Task: estimate the DFT-r2SCAN result for In as a dilute alloying solute in cubic Ta (Im$\bar{3}$m).
Answer: solution energy of In on the Ta site 0.05 eV, solution energy of In on the Ta site at saturation 0.11 eV and change in supercell volume on replacing one tantalum atom with indium 2.8 Å^3

Q: What does DFT-HSE06 give for monoclinic KLaMo$_{2}$O$_{8}$ (C2/c)?
A: The calculated energy band gap is 4.88 eV.

Task: estimate the DFT-HSE06 result for tetragonal ordered ZnSn$_{0.5}$Si$_{0.5}$As$_{2}$ (I$\bar{4}$).
Answer: volume per atom 23.5 A^3/atom

Q: What does DFT-r2SCAN give for AlB2-type ScB2 (P6/mmm) (face: (0 0 1))?
A: The minimum surface energy among terminations of the (001) plane is 2.58 J/m² and the work function of the most stable (001) termination is 4.01 eV.

Q: What does r²SCAN+rVV10 give for Y6SbS4 (Cmcm)?
A: The total magnetic moment per atom is 0.00 μ_B/atom.

Task: estimate the TASK result for scheelite SrWO4 (I41/a).
Answer: excess of the minimum direct energy gap over E$_{g}$ (DFT, TASK functional) 0.00 eV

Task: estimate the DFT-r2SCAN result for a (10$\bar{1}$2) slab of hexagonal BNi$_{4}$Th (P6/mmm) (no spin).
Answer: surface energy per unit area 1.98 J/m²

Task: estimate the PBEsol ΔSCF, scaled to measurement result for Cs3Sr2H7 (I4/mmm).
Answer: estimated lowest 4f→5d absorption energy of Ce³⁺ 2.55 eV

Task: estimate the DFT-r2SCAN result for hexagonal Hf$_{3}$N$_{4}$Sc (P6$_{3}$/mmc) (no spin).
Answer: volume per atom 11.5 A^3/atom

Task: estimate the r²SCANh result for cubic Hf3N4 (I-43d).
Answer: total magnetic moment per atom 0.00 μ_B/atom

Task: estimate the r²SCANh result for monoclinic Al$_{24}$Ga$_{7}$N$_{32}$Sb (Cm).
Answer: calculated energy band gap 2.81 eV

Q: What does RPBE give for a (1 0 0) slab of tetragonal Co$_{2}$FeMn (P4/mmm)?
A: The oxygen adsorption energy calculated with the RPBE functional is -0.77 eV.

Q: What does DFT-r2SCAN give for tetragonal Ni$_{9}$Sb$_{2}$Ta (P4/mmm) (remark: the magnetic order is undecided)?
A: The total magnetic moment per atom is 0.00 μ_B/atom.

Task: estimate the DFT-r2SCAN result for tetragonal AsDyO$_{4}$ (I4$_{1}$/amd).
Answer: formation energy per atom -2.63 eV per atom

Q: What does DFT-r2SCAN give for tetragonal Au$_{5}$Ta (P4/mmm)?
A: The total magnetic moment per atom is 0.00 μ_B/atom.

Q: What does r²SCAN+rVV10 give for a neutral In vacancy in InAsTe (Pnma)?
A: The net magnetic moment of the vacancy supercell relative to the pristine supercell is 1 μB.